DFT results

Nb2Mo3S7Se3, neutral S vacancy (site 6 of 7) in a sheet, 30-atom cell / DFT-LDA / calculated largest energy gap near the Fermi level 0.652 eV / calculated E_gap (HOMO-LUMO) 0.000 eV
N-phase NaNbO3 / DFT-LDA / mean atomic volume 11.5 Å^3/atom [experiment: volume 11.93 Å³/atom (84 K, diffraction)]